| compound | space group | system | method | remark | result | experiment |
|---|---|---|---|---|---|---|
| monoclinic FeAsS | P21/c | under 1.5 GPa pressure | GGA-PBEsol | - | Debye temperature from elastic wave velocities 617.5 K | - |
| orthorhombic Cd2MgSSe2 | Immm | - | GGA-PBEsol | - | volume 21 Å³ per atom | - |
| Sr2HgP2 | I4/mmm | - | PBEsol+D3 | without LO-TO splitting | highest phonon wavenumber at q = 0 (without LO–TO splitting) 349 cm⁻¹ | - |
| tetragonal ordered Mg0.25Cd0.25Zn0.5S | P-42m | under biaxial strain of +2% in the (001) plane, other dimensions fixed | PET-OMAD-S (machine-learned potential) | - | lowest optical phonon frequency at Γ (imaginary shown as negative) 71.39 cm⁻¹ | - |
| tetragonal Al3InLa | I4mm | - | r2SCAN meta-GGA | - | mass density 4.899 g/cm^3; mean nearest-neighbour distance 2.799 angstrom; lattice constant a 4.445 angstrom; unit-cell parameter c 11.48 angstrom; mean distance between the indium site and the 5 closest atoms 2.747 angstrom | - |
| orthorhombic ordered Sc0.75In0.25N | Pmmm | under biaxial strain of +2.4% in the (010) plane, other dimensions fixed | HSE06 hybrid DFT | - | calculated E_g^dir 1.797 eV | - |
| orthorhombic TaHfGe | Fmmm | - | mBEEF | - | E_f -0.5 eV per atom | - |
| hexagonal InZrSc | P63/mmc | - | r2SCAN meta-GGA | - | volume 23 Å³ per atom | - |
| monoclinic BiTe2 | C2/m | - | PET-OMat-S (machine-learned potential) | - | lowest optical phonon frequency at Γ (imaginary shown as negative) 29.92 cm⁻¹ | - |
| Be3Zn5S5Se3 | P3m1 | - | r2SCAN meta-GGA | - | directionally averaged hole effective mass (harmonic mean) 0.437 m_e | - |
| hexagonal LaSiGe | P6/mmm | - | vdW-DF-C09 | - | density of states within about 0.2 eV of the Fermi energy 0.693 states/eV per atom | - |
| orthorhombic AgCNS | Pnnm | (001) biaxial strain, ε = +0.75% | r2SCAN meta-GGA | without LO-TO splitting | highest phonon wavenumber at q = 0 (without LO–TO splitting) 2178 cm⁻¹ | unstrained AgCNS (C2/c): highest zone-centre phonon 2150 cm⁻¹ (powder, Raman) |
| orthorhombic Bi2ZnCaBa | Cmc21 | (001) biaxial strain, ε = +1% | vdW-DF3-opt2 | - | ΔE vs. the undeformed cell 1.268 meV per atom; half-trace of the in-plane stress tensor (compression negative) 0.855 GPa | - |
| rhombohedral ordered Zn0.2Cd0.8S0.4Se0.6 | R3m | (0001) biaxial strain, ε = +2% | PET-OMAD-S (machine-learned potential) | - | volume 26 Å³ per atom | - |
| CGe8Si3 | P3m1 | - | DFT-LDA | - | E_f 0.3 eV per atom | - |
| rhombohedral NbLaMg2O6 | R3 | - | HSE06+BSE | doubtful | lowest direct exciton binding energy 0.997 eV; optical gap (lowest bright exciton) 4.278 eV; BSE refractive index at 589 nm 2.157 | - |
| monoclinic InOF | P21/c | - | r2SCAN meta-GGA | without LO-TO splitting | highest phonon wavenumber at q = 0 (without LO–TO splitting) 648 cm⁻¹ | - |
| orthorhombic ordered Sn0.5Si2Ge1.5C | Imm2 | - | GFN1-xTB (tight binding) | - | density of states within about 0.2 eV of the Fermi energy 0.234 states/eV per atom | - |
| orthorhombic PbV3 | Cmcm | constrained to the Ti3Pb lattice | r2SCAN meta-GGA | - | lowest optical phonon frequency at Γ (imaginary shown as negative) -104.2 cm⁻¹ | - |
| Heusler AlCo2Nb | Fm-3m | - | LAK | - | E_f -0.4 eV per atom | - |
| Li4Ge4As3P | R3m | - | GGA-PBEsol | - | E_f -0.3 eV per atom | - |
| tetragonal SnAg | P4/nmm | - | GGA-PBEsol | doubtful | mean carrier speed at the Fermi energy 9.521 10⁵ m/s | - |
| BaSrWMoO8 | I-4 | - | HSE06 hybrid DFT | - | calculated band gap E_g 5.8 eV | - |
| tetragonal ZnPd6Y | P4/mmm | - | r2SCAN meta-GGA | - | density of states within about 0.2 eV of the Fermi energy 0.867 states/eV per atom | - |